Simulation summary

Fe4Pt5 (I4/mmm) | mBEEF | mean density of states in a window of roughly ±0.2 eV centred on EF: 0.906 states/eV per atom | spin polarization ratio near the Fermi energy: -55.32 % | max. atomic spin moment ms: 3.220 μ_B
aluminum monophosphide (P4_2/mnm) | DFT (r2SCAN) | VRH shear modulus G: 35.73 GPa | isotropic Young's modulus in the Voigt–Reuss–Hill (VRH) scheme: 93.83 GPa | elastic stiffness c11: 112.5 GPa | elastic stiffness c12: 67.21 GPa | elastic stiffness c13: 56.83 GPa
β-gallium sesquioxide (C2/m) | PET-OMAD-S (machine-learned potential) | volume: 10.6 Å³/atom [observed: volume = 10.44 Å³/atom (273 K, diffraction)]
CaMnRhP2 (I-4m2) | MACE-MPA-0 (machine-learned potential) | VRH shear modulus G: 61.03 GPa | isotropic Young's modulus in the Voigt–Reuss–Hill (VRH) scheme: 148.3 GPa | elastic stiffness c11: 210.3 GPa | elastic stiffness c12: 43.58 GPa | elastic stiffness c13: 52.66 GPa | elastic stiffness c33: 101.7 GPa
Ba2BiSbO6 (R-3), under biaxial strain of -1% in the (0001) plane | DFT (r2SCAN) | εs: 30.2
ZnYScAl (F-43m) | HISS | computed band gap Eg: 0.00 eV
TiV2N (P4/nmm) | PET-OMAD-S (machine-learned potential) | formation enthalpy: -1.00 eV atom⁻¹
MnZn3N (P4/mmm) | hybrid DFT (HSE06) | magnetic moment: 0.77 μ_B/atom
Mn2InP2 (Cmmm), at the lattice parameters of Mn2InB2 | DFT (PBEsol) | mean nearest-neighbor separation: 2.186 Å | mean P-site bond distance (CN = 2): 2.066 Å
cubic Laves phase ZrCr2 | DFT (LDA) | volume: 14.2 Å³/atom [observed: volume = 15.65 Å³/atom (diffraction)]
CoPd5 (P-62m) | SCAN+rVV10 | mean density of states in a window of roughly ±0.2 eV centred on EF: 1.026 states/eV per atom | spin polarization ratio near the Fermi energy: -70.58 % | max. atomic spin moment ms: 2.383 μ_B
Zr2NbAu (P4/mmm) | MACE-MPA-0 (machine-learned potential) | formation enthalpy: -0.29 eV atom⁻¹
rhombohedral diarsenic tritelluride, under biaxial strain of +0.8% in the (0001) plane | rVV10 | total energy per atom referenced to zero strain: 0.846 meV atom⁻¹ | average of the two in-plane principal stresses (tension taken as positive): 0.569 GPa
Cd2Mg3ZnTe6 (P1) | DFT (PBEsol) | average high-frequency dielectric constant: 7.023 | isotropically averaged refractive index n(λ → ∞): 2.650
fergusonite LaNbO4 (C2/c), +2.4% biaxial strain in the (001) plane | DFT (r2SCAN) | computed min. direct gap: 4.734 eV [observed: unstrained LaNbO4 (monoclinic fergusonite, C2/c): band gap = 4.35 eV (powder, UV-vis diffuse reflectance)]
SiO2 (Cc), +0.8% biaxial strain in the (010) plane | DFT (PBEsol) | εs: 3.9 [observed: unstrained SiO2 (amorphous, vitreous silica): static permittivity = 3.8 (293 K)]
orthorhombic bismuth metasilicate (Cmc2_1), under biaxial strain of -0.5% in the (100) plane | DFT (PBEsol) | volume: 13.8 Å³/atom
TaNbNi (Ima2) | MACE-MPA-0 (machine-learned potential) | S-wave velocity of the polycrystalline material: 2.169 km/s | elastic-constant Debye temperature TD: 290.1 K
Al4GeHfO10 (Amm2), at 10 GPa | hybrid DFT (HSE06) | longest center-to-vertex distance in the Al coordination polyhedron: 2.123 Å | ΔV/V: -4.509 %
La3Tl3S3TeSe2 (Cm), +5.4% shear strain between [100] and [010] | DFT (PBEsol) | frequency of the lowest Γ-point optical mode (negative values denote imaginary frequencies): 31.50 cm⁻¹ | average high-frequency dielectric constant: 8.114 | isotropically averaged refractive index n(λ → ∞): 2.848
PtNi3Se6 (R3) | DFT (PBEsol) | formation enthalpy: -0.30 eV atom⁻¹
Sr2Si2As3P (C2) | DFT (PBEsol) | hole effective mass mh* harmonically averaged over directions: 0.274 m0 | VRH shear modulus G: 21.73 GPa | isotropic Young's modulus in the Voigt–Reuss–Hill (VRH) scheme: 57.11 GPa | highest zone-center phonon frequency of the computed cell: 463.3 cm⁻¹ | enthalpy of mixing ΔH_mix from the I-42d end members SrSiAs2 and SrSiP2: 1.453 meV atom⁻¹ | Poisson's ratio (Voigt–Reuss–Hill average): 0.314
Ca2Co3Au (R-3m), +1% biaxial strain in the (10-10) plane | DFT (LDA) | magnetic moment: 0.63 μ_B/atom
ScPd2Cu (I4/mmm) | vdW-DF3-opt2 | mean density of states in a window of roughly ±0.2 eV centred on EF: 0.316 states/eV per atom | avg. Fermi velocity vF: 6.476 10⁵ m/s
Ga6AsP3Sb2 (P1) | LMBJ (remark: doubtful) | hole effective mass mh* harmonically averaged over directions: 0.209 m0
Pb6Bi3IBr2 (C2/m) | hybrid DFT (HSE06) | computed band gap Eg: 0.00 eV
Pb2CdSnTe4 (P4mm) | DFT (r2SCAN) | a: 4.534 Å | unit-cell parameter c: 12.71 Å | mass per unit volume: 7.351 g/cm3 | mean nearest-neighbor separation: 3.086 Å | min. Pb–1NN distance: 3.205 Å | longest center-to-vertex distance in the Pb coordination polyhedron: 3.388 Å
Pb3MgSe2Te2 (R3m) | GFN1-xTB (tight binding) | volume: 26.2 Å³/atom
ZrRh2Zn (Fm-3m), on the lattice of TiRh2Zn | DFT (PBEsol) | room-temperature resistivity: 10.8 μΩ-cm
monoclinic hafnium(IV) oxide | DFT (r2SCAN) | a: 5.114 Å | b lattice parameter: 5.182 Å | unit-cell parameter c: 5.295 Å | mass per unit volume: 10.10 g/cm3 | mean nearest-neighbor separation: 2.074 Å | angle β between the conventional lattice vectors a and c: 99.47 deg [observed: a = 5.117, b = 5.175, c = 5.291 Å (on the paper's own axes), density = 10.108 g/cm³ (monoclinic, baddeleyite type, 298 K, X-ray density)]
HfZrSb (C2/c) | SCAN (remark: doubtful: it includes the strain energy of another functional's geometry) | formation enthalpy: -0.61 eV atom⁻¹
ScSbGa2O6 (Pcc2) | hybrid DFT (HSE06) | computed band gap Eg: 3.50 eV